First-principles data

NiCoRuSi₆ [I4mm, tetragonal]; LDA; D(E) averaged from about 0.2 eV below to about 0.2 eV above E_F 0.376 states/eV per atom
indium monophosphide, -3% uniaxial strain along [110]; HSE06; computed band gap E_g 1.13 eV [measured: unstrained InP (cubic (-43m), F-43m): band gap = 1.35 eV]
AgIn2S4 [I4/mmm]; PBE+D3; D(E) averaged from about 0.2 eV below to about 0.2 eV above E_F 0.755 states/eV per atom
Co₃Fe [Pm3̄m, cubic]; PBEsol; lattice parameter along the a axis 3.484 Å; crystallographic density D_x 9.135 g/cc; mean NN distance 2.464 Å
ordered Ga₀.₅In₁.₅O₃ [Cm, monoclinic], +0.8% biaxial strain in the (001) plane; PBE; lattice parameter along the a axis 11.72 Å; unit-cell parameter b 3.326 Å; unit-cell parameter c 7.191 Å; crystallographic density D_x 6.301 g/cc; mean NN distance 2.033 Å; shortest In–neighbor distance in the first coordination shell 2.044 Å
Ga₂InB₂As₅ [I4̄m2, tetragonal]; PBE+D3(BJ) (remark: doubtful: the gap is so narrow that the bands may be inverted); conduction-band effective mass 0.05 m_0
WSiO₄ [P4̄2₁m, tetragonal]; GW (G0W0 from PBE); computed band gap E_g 0.34 eV
ordered Sc₀.₅In₀.₅N [P3̄m1, trigonal]; HSEsol; computed band gap E_g 1.70 eV
BiSb [P4/mmm], started as Pm; PBEsol+D3(BJ) (remark: doubtful: it includes the strain energy of another functional's geometry); energy per atom referenced to the P4/mmm structure 0.02 meV atom⁻¹
trigonal elemental selenium, +2.4% biaxial strain in the (0001) plane, other dimensions held; LDA; conduction-band effective mass 0.08 m_0
Cu₂RhAl [P2/m, monoclinic], on the lattice of AlAgCu2; SevenNet-l3i5 (machine-learned potential) (remark: without LO-TO splitting); highest Γ-point phonon frequency 257 cm-1
SnSi₅C₆ [P3m1, trigonal], -1% uniaxial strain along [1-100]; PBEsol; average volume per atom 11.1 Å^3/atom
3C-carborundum [F4̄3m, cubic], -2% biaxial strain in the (111) plane; PBE; lowest optical phonon frequency at Γ (imaginary shown as negative) 791.8 cm-1; average high-frequency dielectric constant 6.896; orientationally averaged refractive index in the long-wavelength limit 2.626; double refraction (n_e − n_o) 0.034 [measured: unstrained SiC (3C, F-43m): electronic permittivity = 6.52 (300 K); unstrained SiC (beta, F-43m): refractive index = 2.66 (at 568 nm); unstrained SiC (phase not stated): size of the birefringence = 0.043 (single crystal, at 589 nm)]
BiRuZr [P6̄2m, hexagonal], at 4 GPa; PBEsol; D(E) averaged from about 0.2 eV below to about 0.2 eV above E_F 0.661 states/eV per atom
CaCu5-type LaCo5 [P6/mmm]; PBEsol; average volume per atom 13.8 Å^3/atom [measured: volume = 14.96 Å³/atom (diffraction)]
ordered Mg₀.₆Zn₀.₄O [R3̄m, rhombohedral], +3.38% shear strain between [1-100] and [11-20]; rigid-ion Morse (force field); E(ε) − E(0) 3.539 meV atom⁻¹; τ_shear 3.595 GPa
zincblende Sn₀.₅Ge₀.₅, at 1.5 GPa; LDA; average volume per atom 27.4 Å^3/atom
Zn₆S₃Te₂Se [P31m, trigonal]; PBEsol; conduction-band effective mass 0.12 m_0
Al₈C₃Sn₃ [C2/m, monoclinic], at 7.5 GPa; PBEsol; lattice parameter along the a axis 21.17 Å; unit-cell parameter b 3.184 Å; unit-cell parameter c 6.953 Å; crystallographic density D_x 4.520 g/cc; mean NN distance 2.110 Å; shortest Sn–neighbor distance in the first coordination shell 2.575 Å
MnCu₂Br₆, 2D sheet, +1.5% biaxial strain in its plane; PET-OMat-S (machine-learned potential); E(ε) − E(0) 1.022 meV atom⁻¹; avg. in-plane σ_2D (tension > 0) 0.237 N/m
tetragonal hafnium(IV) oxide, -1.6% uniaxial strain along [100]; GW (G0W0 from PBE); computed minimum vertical band gap 6.187 eV [measured: unstrained HfO2 (phase not stated): smallest direct gap = 5.9 eV]
In₂AgAu₂ [P3m1, trigonal], +3% biaxial strain in the (0001) plane; PBE+D3(BJ); average volume per atom 20.6 Å^3/atom
Cd₂RhW [Fm3̄m, cubic]; PBE; average volume per atom 17.4 Å^3/atom
In₂CdMg₂SiO₈ [Cm, monoclinic]; PBE0@PBE; computed band gap E_g 3.74 eV
ordered GeS₀.₅Se₀.₅ [P2₁/c, monoclinic]; rVV10; bulk modulus B 29 GPa
hexagonal close-packed lutecium; r2SCAN; lowest optical phonon frequency at Γ (imaginary shown as negative) 67.80 cm-1
SnVSe₄, 2D sheet, +2% uniaxial strain along a shortest lattice vector; PBE; D(E) averaged from about 0.2 eV below to about 0.2 eV above E_F 0.486 states/eV per atom
NbZrO₄ [P2₁2₁2, orthorhombic]; SevenNet-l3i5 (machine-learned potential); average volume per atom 12.6 Å^3/atom
nickelous oxide, 2D sheet, -1.2% uniaxial strain in its plane, at right angles to a shortest lattice vector; PBEsol; D(E) averaged from about 0.2 eV below to about 0.2 eV above E_F 0.719 states/eV per atom; electron spin polarization in an energy window around E_F -35.21 %; highest spin moment of any atom 0.826 μ_B; E(ε) − E(0) 2.207 meV atom⁻¹; uniaxial stress (tension positive) -1.419 N/m
SnSSe, 2D sheet; PBE; CBM depth below vacuum 5.19 eV
FeNiZnPb [P4mm]; LDA; D(E) averaged from about 0.2 eV below to about 0.2 eV above E_F 0.841 states/eV per atom; average Fermi velocity 2.429 10⁵ m/s; electron spin polarization in an energy window around E_F -60.84 %; highest spin moment of any atom 2.721 μ_B
aluminium antimonide; SevenNet-l3i5 (machine-learned potential); Voigt–Reuss–Hill shear modulus 16.29 GPa; VRH Young's modulus 43.71 GPa; second-order elastic constant C11 61.77 GPa; second-order elastic constant C12 38.25 GPa; second-order elastic constant C44 20.25 GPa; Voigt-Reuss-Hill Poisson ratio ν_VRH 0.342 [measured: shear modulus = 31.9 GPa, Young's modulus = 79.4 GPa (zincblende, isotropic polycrystal average), C11 = 89.39 GPa (sphalerite, 300 K, ultrasonic wave propagation), C12 = 44.27 GPa (single crystal, 300 K), C44 = 41.55 GPa (sphalerite, 300 K, ultrasonic wave propagation), Poisson's ratio = 0.268 (isotropic average of measured elastic constants)]